Crystal; Space group; Case; Theory; Remark; Total magnetic moment per atom [μB per atom]; lab value
tetragonal Li2FeTe2; P-4m2; (001) in-plane biaxial strain of +0.5%; DFT-LDA; not the ground state; 0.8; -
tetragonal Li2MnCoAs2; P-4m2; +1.6% [100] uniaxial strain, lateral dimensions fixed; DFT (PBE); doubtful; 0.2; -
YCrO3; R-3c; -1.5% biaxial strain in the (0001) plane; r2SCAN meta-GGA; -; 0.0; -
monoclinic CuF2; -; -; PBE+D3; not the ground state; 0.3; -
γ′-Fe4C; -; (001) in-plane biaxial strain of +3%; r2SCAN meta-GGA; -; 2.1; -
tetragonal Fe2CoPd; P4/mmm; +1.6% [100] uniaxial strain, lateral dimensions fixed; RPBE; -; 2.0; -
orthorhombic MnCoPd3Pt3; Pmm2; shear strain of +4.5% between the [010] and [100] directions; DFT (PBE); -; 1.0; -
CrSeTe; P3m1; +2.25% shear strain between [0001] and [11-20]; rev-vdW-DF2; -; 0.8; -
CdMnTe2; Cm; +1.5% shear strain between [100] and [010]; rSCAN; -; 0.0; -
mullite-type Bi2Fe2Ga2O9; -; -; r2SCAN meta-GGA; -; 0.0; -
hexagonal Mn4HgPb; P-6m2; (10-10) in-plane biaxial strain of -1.2%; DFT-LDA; -; 0.1; -
orthorhombic MnCoB2; Pmn2_1; uniaxial [100] strain of +1%; DFT (PBEsol); -; 0.5; unstrained Co0.5Mn0.5B (alloy, Pnma): saturation moment per atom = 0.4245 μB (VSM)